DFT results

According to r2SCAN, Al₉Co₃Nd₂ in Cmcm has a bulk modulus B of 114 GPa. According to r2SCAN, ScNb4B6P2 in P-6m2 has a bulk modulus B of 236 GPa. According to r²SCAN+rVV10, a (102)-oriented surface of Ga₃Ag in Pmm2 has a surface energy of 0.76 J/m^2. At the PBEsol level, KNa8V3O3S9 in Cc shows a bulk modulus B of 27 GPa. According to r2SCAN, Ca₆K₂Si₄O₁₅ in P2/c has a magnetization M of 0.00 μB per atom. At the r²SCAN+rVV10 level, Sn₂Au₂Si₃P₆ in I-42m shows a volume per atom of 20.2 Å3/atom. According to r2SCAN, LiSiB3 in R-3m has a modulus of elasticity in shear of 55 GPa and a Young modulus of 142 GPa. According to r2SCAN, Al2O3 in Cm has a volume per atom of 10.1 Å3/atom. When Al2O3 (R-3c) is measured, the volume is 8.47 Å³/atom (diffraction). According to r²SCAN+rVV10, a (10-1)-oriented surface of Al₂Cd₂Te₅ in C2 has a surface energy of 0.40 J/m^2. According to r2SCAN, MgB₂C₂ in Pnnm has a D_calc of 2.53 g cm⁻³, a signed distance to the hull of all other phases (positive above) of -113 meV atom⁻¹ and a crystal binding energy relative to isolated atoms of 6.09 eV atom⁻¹. At the the Hubbard-I limit (on PBEsol, with multiplets scaled to measurement) level, Hg₄Lu₃Dy in Im-3m shows a valency of the f-element ion within the Hubbard-I approximation of 3 and a VB → f electron transfer energy in the Hubbard-I limit of 1.5 eV. According to r²SCAN+U, with HSE06's ε∞, popovite (Cu₅O₁₀As₂) has a wavenumber of the highest vibrational mode at the Brillouin zone center with TO–LO splitting of 896 cm-1 and a birefringence in the static limit of 0.64. According to G0W0@r²SCAN, Zr2GaC in P63/mmc has an inelastic lifetime τ of 2 eV electrons in the G0W0 approximation of 8.7 fs, an inelastic mean free path of electrons at 2 eV from one-shot GW of 5.2 nm, an inelastic mean free path of electrons at 5 eV from one-shot GW of 0.8 nm, an inelastic lifetime τ of 2 eV holes in the G0W0 approximation of 6.4 fs and a hole IMFP at 2 eV (G0W0) of 2.0 nm. According to HSE06, Bi₂SnMg₄Ba in R-3m has a magnetization M of 0.00 μB per atom. According to r²SCAN+rVV10, AlTeBr in Pnnm has a magnetization M of 0.00 μB per atom. According to r2SCAN, AuRa₂P in Fm-3m has a formation energy per atom of -0.93 eV atom⁻¹.